- ordered USi0.5Ge0.5O4 (No. 82): r2SCAN meta-GGA largest spin moment on one atom 1.986 μB
- CsMoO3 (No. 11): r2SCAN+rVV10 largest spin moment on one atom 0.910 μB
- V2O3F3 (No. 1): r2SCAN meta-GGA largest spin moment on one atom 0.504 μB
- PbRuTeO6 (No. 149): BEEF-vdW largest spin moment on one atom 1.423 μB
- Mg5MnS6 (No. 12): r2SCAN meta-GGA largest spin moment on one atom 4.504 μB
- nickel phosphorus triselenide (NiPSe3) (No. 12), sheet, 2 layers: HSE06 hybrid DFT (remark: not the ground state) largest spin moment on one atom 1.462 μB
- ScZnVO4 (No. 74), neutral scandium vacancy defect (Va_Sc), 28-atom cell: DFT (PBEsol) (remark: doubtful: differences from other cells or methods may come from unequal k-meshes, smearings or other settings) largest spin moment on one atom 0.945 μB
- K2MgSnTe4 (No. 121), neutral magnesium vacancy defect (Vac_Mg), 32-atom cell: DFT-LDA largest spin moment on one atom 0.000 μB
- ordered Hf0.5Ti0.5S2 (No. 11), neutral sulfur vacancy defect (Vac_S) (next to 3 Ti), 36-atom cell: r2SCAN+D3(BJ) largest spin moment on one atom 0.511 μB
- LiFeO3 (No. 52), (100) surface, 4.8 Å film: HSE06 hybrid DFT (remark: not the ground state; doubtful: the result may have an error that comes from the set-up or the analysis) largest spin moment on one atom 2.428 μB
- LiLa2FeO6 (No. 148), substitutional beryllium impurity at the iron site (Be_Fe), 1 in 4: r2SCAN meta-GGA (remark: not the ground state) largest spin moment on one atom 2.461 μB
- alpha-divanadium pentoxide (No. 59), substitutional phosphorus impurity at the oxygen site (P_O) (1-fold site), 1 in 20: r2SCAN meta-GGA (remark: doubtful) largest spin moment on one atom 1.245 μB
- NaHoS2 (No. 166): PBEsol+SOC (remark: not the ground state) largest spin moment on one atom 3.635 μB, largest orbital moment on one atom, in size 3.802 μB
- Eu2CN2Cl2 (No. 12): HSE06 hybrid DFT largest spin moment on one atom 6.865 μB
- Rb2CuCl2Br2 (No. 64), (001) surface, 3.6 Å film: DFT-LDA largest spin moment on one atom 0.424 μB
- KMnSbI6 (No. 149), (11-20) surface, 11.3 Å film: r2SCAN+rVV10 (remark: doubtful: the result may have an error that comes from the set-up or the analysis) largest spin moment on one atom 4.598 μB
- HfTi2VO8 (No. 71), (001) surface, 9.9 Å film: HISS largest spin moment on one atom 0.861 μB
- CsCdVCl6 (No. 149): WC largest spin moment on one atom 1.809 μB
- RbMnO2 (P-1): r2SCAN+rVV10 (remark: not the ground state) largest spin moment on one atom 3.337 μB
- CuZn2P2O8 (No. 2), (001) surface, 12.3 Å film: vdW-DF-C09 largest spin moment on one atom 0.563 μB
- MgTi2CrIr2Al2 (No. 115), substitutional manganese impurity at the iridium site (Mn_Ir) (14-fold site), 1 in 8: r2SCAN meta-GGA largest spin moment on one atom 2.984 μB
- Cu3AgBr2Cl6 (No. 8): HSE06+D3(BJ) largest spin moment on one atom 0.628 μB
- rhombohedral CrCl3 (R-3): rev-vdW-DF2 largest spin moment on one atom 2.842 μB; vs measured: ordered moment = 2.86 μB (for Cr, at 5.5 K, by neutron diffraction, on a single crystal)
- MnI4 (No. 2): rVV10 (remark: doubtful: the moment doesn't fit the electron count, so bands are partly filled on this k-mesh) largest spin moment on one atom 3.145 μB